Simulation summary

Formula & Space group & Case & Theory & Remark & Result & measured \\
\hline
ordered Hf0.5Zr0.5N & P-6m2, no. 187 & - & DFT (PBEsol) & - & lattice constant a 3.142 Å; lattice constant c 5.413 Å & - \\
GeSe & R3m & - & rVV10 & - & lattice constant a 4.012 Å; lattice constant c 10.62 Å; density 5.104 g/cm³; mean distance to the nearest neighbour 2.692 Å; mean distance from Se to its 3 nearest neighbours 2.692 Å & c = 10.01 Å (powder XRD); GeSe (orthorhombic, Pnma): density = 5.6 g/cm³ (298 K) \\
NaLiAsPN4 & I-4, no. 82 & C_N defect, 1 in 16 & DFT (PBEsol) & - & lattice constant a 4.947 Å; lattice constant c 7.211 Å; mean distance from the doped site to its 2 nearest neighbours 1.812 Å; change in volume per atom 1.273 % & - \\
Hf2Zr2WC5 & R-3m, no. 166 & - & DFT (PBEsol) & - & lattice constant a 3.230 Å; lattice constant c 39.66 Å & - \\
delafossite AgCrO2 & R-3m & - & DFT (PBE) & not the ground state & lattice constant a 3.020 Å; lattice constant c 18.70 Å & a = 2.984 Å (delafossite, quoted from earlier experiment) \\
Ge2SiN4 & R3m, no. 160 & In_Ge defect (4-fold site), 1 in 8 & DFT (PBEsol) & - & lattice constant a 5.766 Å; lattice constant c 14.18 Å; mean distance from the doped site to its 4 nearest neighbours 2.025 Å; change in volume per atom 3.588 % & - \\
2H-WS2 & - & F_S defect, under +2.4% of biaxial strain in the (0001) plane, 1 in 16 & PBE+D3(BJ) & - & lattice constant a 3.229 Å; lattice constant c 12.00 Å; mean distance from the doped site to its 3 nearest neighbours 2.343 Å; change in volume per atom -0.426 % & - \\
Bi2Si3O9 & P63/m, no. 176 & Hf_Bi defect, 1 in 4 & DFT (PBEsol) & - & lattice constant a 6.711 Å; lattice constant c 9.855 Å; mean distance from the doped site to its 3 nearest neighbours 2.047 Å; change in volume per atom 0.037 % & - \\
TaNb3CN3 & Pmm2 & O substituting for N (next to 2 Nb and 4 Ta), 8.33% O & DFT (PBEsol) & - & lattice constant a 2.861 Å; lattice constant b 2.956 Å; lattice constant c 10.21 Å; mean distance from the doped site to its 6 nearest neighbours 2.256 Å; change in volume per atom 0.117 % & - \\
ordered Sc0.6Al0.4N & R-3m, no. 166 & Ga_Al defect, 1 in 8 & DFT (PBEsol) & - & lattice constant a 3.068 Å; lattice constant c 37.17 Å; mean distance from the doped site to its 6 nearest neighbours 2.137 Å; change in volume per atom 0.558 % & - \\
ordered WS1.5Te0.5 & P-3m1, no. 164 & - & PBE+D3(BJ) & - & lattice constant a 3.234 Å; lattice constant c 25.15 Å & - \\
Sr2Cu6P5 & I4/mmm, no. 139 & - & DFT (r2SCAN) & - & lattice constant a 4.093 Å; lattice constant c 24.53 Å & a = 4.116, c = 24.649 Å (293 K, powder X-ray diffraction) \\
metacinnabar (HgS) & - & - & DFT (PBEsol) & - & lattice constant a 5.889 Å; density 7.566 g/cm³; mean distance to the nearest neighbour 2.550 Å; mean distance from S to its 4 nearest neighbours 2.550 Å & a = 5.85 Å (cF8), density = 7.7 g/cm³ (black, cubic, 298 K) \\
HfSn4S10 & C2/m, no. 12 & - & PBE+D3(BJ) & - & lattice constant a 22.17 Å; lattice constant b 3.649 Å; lattice constant c 8.655 Å; density 4.815 g/cm³; mean distance to the nearest neighbour 2.566 Å; β of the conventional cell 106.4 ° & - \\
Te5Se7 & P1, no. 1 & - & DFT (PBEsol) & - & lattice constant a 5.512 Å; lattice constant b 8.231 Å; lattice constant c 8.320 Å & - \\
ordered Hg0.8Zn0.2Te & Cm, no. 8 & - & DFT (PBE) & - & lattice constant a 8.035 Å; lattice constant b 4.641 Å; lattice constant c 19.17 Å & - \\
PbF4 & I4/mmm & - & r2SCAN+D3(BJ) & - & lattice constant a 4.289 Å; density 6.580 g/cm³; mean distance to the nearest neighbour 2.046 Å; mean spacing of the layers 3.884 Å & a = 4.247, c = 8.028 Å, density = 6.7 g/cm³ (293 K) \\
MoNi & P4/mmm & - & DFT (PBEsol) & - & lattice constant a 2.606 Å; lattice constant c 3.749 Å; density 10.09 g/cm³; mean distance to the nearest neighbour 2.606 Å; shortest distance between two atoms 2.606 Å & - \\
Cs2Te5 & Cmcm, no. 63 & - & DFT (PBEsol) & - & lattice constant a 9.384 Å; lattice constant b 11.92 Å; lattice constant c 10.11 Å & a = 9.373, b = 12.288, c = 10.14 Å (on the paper's own axes) \\
GaAl2PAs2 & I-4m2, no. 119 & - & DFT (PBE) & - & lattice constant a 4.008 Å; lattice constant c 16.93 Å & - \\
InAuNiSn & P3m1 & - & DFT (PBEsol) & - & lattice constant a 4.127 Å; lattice constant c 5.207 Å; density 10.57 g/cm³; mean distance to the nearest neighbour 2.612 Å; shortest distance between two atoms 2.596 Å & - \\
C & - & N substituting for C in a sheet, 1 in 32 & DFT (r2SCAN) & - & lattice constant a 2.451 Å; height between the outermost atoms 0.000 Å; mean distance from the doped site to its 3 nearest neighbours 1.407 Å; change in area per atom -0.395 % & - \\
Hf3TiCN3 & P4mm & Nb substituting for Hf (next to 4 C and 2 N), 16.7% Nb & DFT (PBE) & - & lattice constant a 3.175 Å; lattice constant c 8.981 Å; mean distance from the doped site to its 6 nearest neighbours 2.255 Å; change in volume per atom -1.319 % & - \\
MgO & - & (0001) slab, about 11 Å thick & DFT (PBE) & - & lattice constant a 3.522 Å; mean distance to the nearest neighbour 2.034 Å; height between the outermost atoms 8.520 Å & - \\
hexagonal CsMgCl3 & P63/mmc & - & DFT (PBE) & - & lattice constant a 7.457 Å; lattice constant c 6.273 Å; density 2.898 g/cm³; mean distance to the nearest neighbour 2.764 Å; shortest distance between two atoms 2.522 Å & a = 7.269, c = 6.187 Å, density = 3.09 g/cm³ (hexagonal, CsNiCl3 type, single crystal, X-ray density) \\
HfTiCSi & Pmn21, no. 31 & O_C defect, 12.5% O & DFT (PBEsol) & - & lattice constant a 3.041 Å; lattice constant b 6.953 Å; lattice constant c 5.268 Å; mean distance from the doped site to its 7 nearest neighbours 2.356 Å; change in volume per atom 3.459 % & - \\
Hf2Au & - & (110) slab, about 9 Å thick & DFT (PBEsol) & - & lattice constant a 4.538 Å; lattice constant b 11.55 Å; mean distance to the nearest neighbour 2.862 Å; height between the outermost atoms 6.685 Å & - \\
AuAg3In & R3m & under +1.5% of biaxial strain in the (0001) plane & DFT (PBEsol) & - & lattice constant a 3.024 Å; lattice constant c 34.39 Å & - \\
TiMoSi2 & Pmm2, no. 25 & - & DFT (LDA) & - & lattice constant a 3.080 Å; lattice constant b 3.961 Å; lattice constant c 4.609 Å & - \\
GeCu2O4 & Fddd & - & DFT (PBEsol) & - & lattice constant a 7.894 Å; lattice constant b 7.896 Å; lattice constant c 9.767 Å & - \\
ordered Sn0.75Si0.25S2 & - & Sb_Sn defect (site 2 of 2) in a sheet, 1 in 6 & DFT (PBEsol) & - & lattice constant a 6.156 Å; lattice constant b 7.131 Å; height between the outermost atoms 3.043 Å; mean distance from the doped site to its 6 nearest neighbours 2.613 Å; change in area per atom 0.419 % & - \\
tetradymite-type Sb2SeTe2 & - & - & PBE+D3(BJ) & - & lattice constant a 4.192 Å; lattice constant c 29.23 Å; density 6.472 g/cm³; mean distance to the nearest neighbour 2.988 Å; mean spacing of the layers 9.742 Å & a = 4.188, c = 29.937 Å (302 K, diffraction) \\